Calculated properties

rock-salt LaAs in Fm-3m
functional: PBE
remark: doubtful
DOS near EF (about ±0.2 eV): 0.089 states/eV per atom

simple cubic antimony
functional: AM05+SOC
DOS near EF (about ±0.2 eV): 0.495 states/eV per atom
Fermi velocity averaged over the Fermi surface: 15.34 10⁵ m/s

PdVGe in P4/nmm
functional: r2SCAN+rVV10
DOS near EF (about ±0.2 eV): 0.906 states/eV per atom

TiSiN in I41md, (001) in-plane biaxial strain of +1.6%, no out-of-plane cell relaxation
functional: PBE
DOS near EF (about ±0.2 eV): 0.553 states/eV per atom
spin polarization near the Fermi level: 14.46 %
largest local magnetic moment (spin contribution): 0.509 μB
strain energy: 5.373 meV/atom
average in-plane stress (tensile positive): 5.017 GPa

ZnPdMg2 in P4/mmm, uniaxial [001] strain of +0.5%
functional: LDA
DOS near EF (about ±0.2 eV): 0.302 states/eV per atom

In2B2N3As in Pmm2
functional: PBEsol
DOS near EF (about ±0.2 eV): 0.184 states/eV per atom

VTaSe5 in I4mm, at 4 GPa
functional: rev-vdW-DF2
DOS near EF (about ±0.2 eV): 0.654 states/eV per atom

beta-cobalt
functional: PBE
DOS near EF (about ±0.2 eV): 1.172 states/eV per atom
Fermi velocity averaged over the Fermi surface: 3.740 10⁵ m/s
spin polarization near the Fermi level: -73.64 %
G_Hill: 100.6 GPa
VRH-averaged elastic modulus E: 261.6 GPa
elastic constant C11: 293.5 GPa
measured: Young's modulus 199.7 GPa (β (fcc), 298 K), C11 225 GPa (298 K); Co (P63/mmc): shear modulus 76.3 GPa